formula	symmetry	system	functional	volume [Å³/atom]	experiment
PdIn	Pm-3m	under 2.5 GPa pressure	rSCAN	17.2	-
Ti3WIrCu5	Amm2	under 4 GPa pressure	PBEsol	13.2	-
TiTaSiGe	Pmmm	+2% biaxial strain parallel to (001)	PBEsol	15.7	-
Pb2HfTiO6	Fm-3m	-	r2SCAN	13.1	-
Ga2Al3PSb4	R3m	-	r2SCAN	27.3	-
Ga5InN4As2	P3m1	-	PET-MAD-S 1.6 (machine-learned potential)	15.5	-
TbV4Fe8	I4/mmm	-	PBE	13.0	-
Ti5NiSnGe	Amm2	-	PBE	16.5	-
Ta3NbIr8	P3m1	-	PBEsol	15.7	-
Cu2TaNbO6	R3	-	MACE-MPA-0 (machine-learned potential)	11.5	-
GeSiS4	I-4	+3.6% uniaxial strain along [110]	MACE-MPA-0+D3(BJ) (machine-learned potential)	22.7	-
MoSSe	P-6m2	-2.25% biaxial strain parallel to (0001)	PET-OMat-S+D3(BJ) (machine-learned potential)	17.9	-
SnO2	P6222	-	r2SCAN	22.7	SnO2 (P42/mnm): volume = 11.92 Å³/atom (diffraction)
Sc3Y2N5	I4/mmm	-	PBEsol	12.5	-
Ti2NbN3	I4/mmm	-	PBE	10.1	-
AlBN2	P-6m2	at 2 GPa	PBE+D3(BJ)	11.4	-
Al5P4As	I-4	+2.4% uniaxial strain along [001]	PBEsol	21.1	-
CoNi2Cu	R3m	+1.2% strain applied along the [11-20] axis	PET-OMat-S (machine-learned potential)	11.1	-
orthorhombic TiNiSi	Pnma	-	PBE	13.2	volume = 13.19 Å³/atom (diffraction)
3R-molybdenum(IV) sulfide	-	-	r2SCAN+rVV10	18.0	volume = 17.61 Å³/atom (diffraction)
ScInAlN3	I4mm	+2% strain applied along the [110] axis	PET-OMAD-S (machine-learned potential)	10.9	-
ZrNiSi2	Pmn2_1	-1.5% biaxial strain parallel to (100)	SevenNet-0 (machine-learned potential)	14.2	-
Ga2Al2Sb3P	P3m1	-3% biaxial strain parallel to (0001)	PBEsol	25.4	-
Li2TaNbO6	P4/m	-	PBEsol	11.3	-